Nb3Au2 (space group I4/mmm), +3% uniaxial strain along [100] / r2SCAN / calculated band-gap energy 0.00 eV
Tl2MgSiSe4 (space group I-42m, no. 121), at the lattice parameters of MgTl2SiTe4 / PBEsol (remark: without LO-TO splitting) / maximum zone-center phonon frequency (no LO-TO splitting) 390 cm^-1
W4Nb (space group I4/m, no. 87) / PBEsol (remark: without LO-TO splitting) / maximum zone-center phonon frequency (no LO-TO splitting) 259 cm^-1
Al2In2Sc3N7 (space group R-3m, no. 166), under biaxial strain of -2% in the (0001) plane / HSE06 / calculated band-gap energy 1.55 eV
AuIr2Ti (space group P4/mmm, no. 123) / r2SCAN+SOC / atomic volume 14.9 Å^3/atom
ScGe2SbSe5 (space group Cm, no. 8) / PBEsol (remark: without LO-TO splitting) / maximum zone-center phonon frequency (no LO-TO splitting) 234 cm^-1
Ti2SSeTe2 (space group P3m1, no. 156), (0001) biaxial strain, ε∥ = -3.6%, ε⊥ = 0 / rVV10 (remark: without LO-TO splitting) / maximum zone-center phonon frequency (no LO-TO splitting) 356 cm^-1
cinnabar (mercury sulfide), (0001) biaxial strain, ε∥ = +3%, ε⊥ = 0 / r2SCAN+D3(BJ) / strain energy per atom 5.322 meV per atom / average in-plane normal stress (+ tensile, − compressive) 1.142 GPa
3R-tungsten disulfide (space group R3m, no. 160), -2.4% uniaxial deformation along [1-100] / optB88-vdW (remark: without LO-TO splitting) / maximum zone-center phonon frequency (no LO-TO splitting) 429 cm^-1 [observed: unstrained WS2 (P63/mmc): highest zone-centre phonon 438.3 cm⁻¹ (powder, 300 K, infrared reflectance)]
TlWOIBr3 (space group Cm, no. 8) / HSE06 (remark: doubtful: it includes the strain energy of another functional's geometry) / ΔH_mix relative to WTlOBr4 (C2/m) and WTlOI4 (C2/m) -1.005 meV per atom
RbCl2F (space group P4/mmm, no. 123), +1% uniaxial deformation along [100] / r2SCAN (remark: without LO-TO splitting) / maximum zone-center phonon frequency (no LO-TO splitting) 446 cm^-1
Mg2AsSbO6 (space group R-3, no. 148) / r2SCAN / atomic volume 11.7 Å^3/atom
La2InGa3Al4 (space group Amm2), +0.8% uniaxial strain along [001] / PBEsol+SOC / electronic density of states near the Fermi level (within about 0.2 eV) 0.515 states/eV per atom
Ru2MoZr3Si3 (space group Amm2, no. 38) / PET-OMat-S (machine-learned potential) / softest optical mode frequency at q = 0 (negative if unstable) 127.9 cm^-1
Ga6P2As3Sb (space group P-4m2, no. 115), at the lattice parameters of In6P2As3Sb / r2SCAN / average distance from each atom to its closest neighbor 2.630 Å / average distance from the Ga site to its 4 nearest neighbors 2.649 Å
BaAuIn (space group P-6m2) / HSE06 (remark: without LO-TO splitting) / maximum zone-center phonon frequency (no LO-TO splitting) 123 cm^-1
Mg2CdZnSe4 (space group Cm) / PBEsol / longitudinal sound speed in the polycrystalline material 4.112 km s⁻¹ / aggregate shear-wave velocity VS 1.954 km s⁻¹ / θD from elastic constants 221.9 K
ZnCaRb2F6 (space group Fm-3m, no. 225), at the lattice parameters of Rb2CaCdF6 / r2SCAN+D3(BJ) (remark: without LO-TO splitting) / maximum zone-center phonon frequency (no LO-TO splitting) 422 cm^-1
AgKSe (space group P4/nmm, no. 129) / r2SCAN / heat of formation -0.80 eV atom⁻¹
dhcp Pd (space group P63/mmc), +1.6% uniaxial strain along [11-20], other dimensions held / MEAM (force field) (remark: without LO-TO splitting) / maximum zone-center phonon frequency (no LO-TO splitting) 186 cm^-1
Ba2LaTaSe6 (space group R-3) / TPSSh / calculated band-gap energy 1.28 eV
AlGa2InSb4 (space group I-4, no. 82), +2% uniaxial deformation along [110] / PET-MAD-S 1.6 (machine-learned potential) / softest optical mode frequency at q = 0 (negative if unstable) 53.10 cm^-1
In2SiO (space group I-42d) / HSE06 / electronic density of states near the Fermi level (within about 0.2 eV) 0.064 states/eV per atom / Hill-averaged shear modulus GH 22.69 GPa / aggregate Young's modulus Y (VRH) 61.85 GPa / single-crystal elastic constant C11 84.49 GPa / single-crystal elastic constant C12 70.75 GPa / single-crystal elastic constant C13 64.52 GPa
Cs2MoF5 (space group P4/mmm) / LDA (remark: not the ground state) / atomic volume 20.2 Å^3/atom
Zn2Au2Pd (space group R-3m, no. 166), under 6 GPa / PBEsol / softest optical mode frequency at q = 0 (negative if unstable) 104.5 cm^-1
SnGe (space group P3m1, no. 156) / PET-OMat-S (machine-learned potential) / atomic volume 30.3 Å^3/atom
Ti5W (space group P-1) / PBEsol (remark: without LO-TO splitting) / maximum zone-center phonon frequency (no LO-TO splitting) 241 cm^-1
Sn2PtFeNb2 (space group I-42d, no. 122), under biaxial strain of +3% in the (100) plane / HSE06 (remark: without LO-TO splitting) / maximum zone-center phonon frequency (no LO-TO splitting) 260 cm^-1
Ag2CdSiSe3Te (space group Cm), +1.5% biaxial strain in the (100) plane / HSE06 / length of lattice vector a 8.477 Å / length of lattice vector b 8.469 Å / c 7.542 Å / ρ_calc 5.389 g/cm^3 / average distance from each atom to its closest neighbor 2.470 Å / shortest bond length from Ag to its first coordination sphere 2.679 Å
V2NbCN2 (space group Amm2, no. 38) / PBEsol / heat of formation -0.92 eV atom⁻¹
AuAgSc (space group I4mm, no. 107) / HSE06 (remark: without LO-TO splitting) / maximum zone-center phonon frequency (no LO-TO splitting) 217 cm^-1
GaOsMoLi (space group F-43m, no. 216) / r2SCAN / atomic volume 13.7 Å^3/atom